DFT results

Crystal	Symmetry	System	lab value	Theory	Remark	Net magnetic moment [μB per atom]
UCoGe	P63/mmc	-	UCoGe (orthorhombic TiNiSi-type, Pnma): saturation moment per atom = 0.01667 μB (single crystal)	DFT (LDA)	-	0.45
Sr3MnN3	Cmcm	-	-	DFT (PBEsol)	-	0.00
CoPt2	I4/mmm	+2% biaxial strain in the (001) plane, other dimensions held	-	DFT (LDA)	-	0.86
CrCu3	No. 59	in the unit cell of CrRh3	-	TM	-	0.94
Mn2CoS2O4	No. 8	uniaxially strained by +1.6% along [010]	-	r2SCAN+rVV10	-	0.74
Co3Cu	No. 194	-	-	AM05	-	1.29
Mn3Fe3Pt2Ni2	No. 99	under 1.5 GPa	-	HSE03	-	2.28
TaVO4	No. 31	-	-	DFT (PBEsol)	-	0.32
UO2Br	No. 63	uniaxially strained by +0.8% along [100]	-	LDA+U+SOC	-	0.05
double perovskite strontium nickel tungstate	No. 87	ε = +2% along [001], all other strain components zero	-	DFT (PBEsol)	-	0.20
Sr4CrFeO6	No. 12	uniaxially strained by +0.8% along [001]	-	DFT (r2SCAN)	-	0.00
PuIn3	No. 221	-	-	DFT (LDA)	not the ground state	1.39
Pt5Ni	No. 123	ferromagnetic order	-	DFT (LDA)	doubtful	0.09
CoNiCu3	No. 44	-	-	SOGGA	-	0.39
Fe2Pt3Al	Cmmm	spins alternating (100) planes	-	DFT (PBEsol)	-	0.00
FeCo3Pt	P21/m	+1.5% biaxial strain in the (001) plane, other dimensions held	-	DFT (r2SCAN)	-	1.76
Co9ZnGa2	No. 123	-	-	PBEsol+SOC	-	1.04
V2Fe	No. 164	in the unit cell of V2Ru	-	DFT (PBEsol)	-	0.04
Sr3NbFe2S9	No. 164	-	-	PBEsol+SOC	-	0.43
NbReS3Se	No. 156	-	-	hybrid DFT (HSE06)	-	0.17
VMo2PtTe8	No. 10	-	-	mTASK	doubtful	0.16
LaCo3PtC	No. 191	-	-	DFT (PBE)	-	0.00
ZnMn2TiO6	No. 146	-	-	revPBE0	-	0.20
HfTiVTe6	No. 156	-1.6% (0001) biaxial strain	-	HSE06+D3(BJ)	-	0.14